First-principles data

We ran hybrid DFT (HSE06) on BaTeSe3 [P2_1/c] and found that its computed E_g is 0.00 eV. When Hf2CuIn [P4/mmm] is calculated with DFT (r2SCAN), the computed E_g is 0.00 eV. When KLaAg2Sb2 [P-3m1] is calculated with hybrid DFT (HSE06), the computed E_g is 0.22 eV. When AcWO4F [C2/m] is calculated with hybrid DFT (HSE06), the computed E_g is 6.17 eV. When Rb6HgO2 [P-31m] is calculated with r2SCAN+rVV10, the computed E_g is 0.00 eV. We ran DFT (r2SCAN) on TaNb2Rh5 [Pbam] and found that its computed E_g is 0.00 eV. When C11H14ClNO [P-1] is calculated with r2SCAN+rVV10, the computed E_g is 3.74 eV. We ran hybrid DFT (HSE06) on CaTiO3 (calcium titanate) [Cmcm] and found that its computed E_g is 3.66 eV. Experimentally, CaTiO3 (Pnma) has a band gap of 3.4 eV (single crystal). We ran DFT (r2SCAN) on Y2Zn6Sn3 [P-62m] and found that its computed E_g is 0.00 eV. When Ag2HfF6 [P4_2/mnm] is calculated with hybrid DFT (HSE06), the computed E_g is 4.31 eV. When Mg2NiO3 [C2/m] is calculated with hybrid DFT (HSE06), the computed E_g is 5.35 eV. We ran hybrid DFT (HSE06) on Na2FePdO4 [P2/m] and found that its computed E_g is 1.10 eV. We ran hybrid DFT (HSE06) on In2PoSe2 [I4_1md] and found that its computed E_g is 1.81 eV. We ran hybrid DFT (HSE06) on C24H32FeN2O10 [P-1] and found that its computed E_g is 1.67 eV. We ran hybrid DFT (HSE06) on SrMnN2 [P2_1/c] and found that its computed E_g is 1.08 eV. We ran hybrid DFT (HSE06) on LiTl2Rh3F12 [R-3m] and found that its computed E_g is 3.46 eV. We ran DFT (r2SCAN) on ScPd14Cu [P4/mmm] and found that its computed E_g is 0.00 eV. We ran hybrid DFT (HSE06) on BaGa4Se7 [Pmn21] and found that its computed E_g is 2.70 eV. In experiments on BaGa4Se7 (Pc), the band gap is 2.64 eV. When C8H5F3O2 [P2_1/c] is calculated with hybrid DFT (HSE06), the computed E_g is 4.46 eV. We ran hybrid DFT (HSE06) on VO2 (vanadium dioxide) [C2/m] and found that its computed E_g is 2.01 eV. As measured, VO2 (phase not stated) has a band gap of 0.67 eV (semiconducting state, below transition). We ran hybrid DFT (HSE06) on PdAg2Au4 [Cmmm] and found that its computed E_g is 0.00 eV. We ran hybrid DFT (HSE06) on Sr7TiN6 [Pbcn] and found that its computed E_g is 2.41 eV. We ran hybrid DFT (HSE06) on Na4GeS4 [P-42_1c] and found that its computed E_g is 3.55 eV. We ran DFT (r2SCAN) on BaNi5Ga3 [Cmcm] and found that its computed E_g is 0.00 eV. When BaZn3V2O8(OH)2 [R-3m] is calculated with hybrid DFT (HSE06), the computed E_g is 4.66 eV. We ran hybrid DFT (HSE06) on Cs2Bi2PuS6 [C2/m] and found that its computed E_g is 1.55 eV. When ScCu4Si2 [P4_2/mnm] is calculated with DFT (r2SCAN), the computed E_g is 0.00 eV. When Ca2C2H [C2/c] is calculated with DFT (r2SCAN), the computed E_g is 0.00 eV. When AgTi4(PO4)6 [P-1] is calculated with hybrid DFT (HSE06), the computed E_g is 1.21 eV. We ran hybrid DFT (HSE06) on K3Tl3RuO8 [C2/m] and found that its computed E_g is 0.00 eV. We ran GW (G0W0 from r2SCAN) on ScSb3Te6 [R-3m] and found that its computed E_g is 1.15 eV. We ran DFT (r2SCAN) on MgPd3Au2 [P-62m] and found that its computed E_g is 0.00 eV.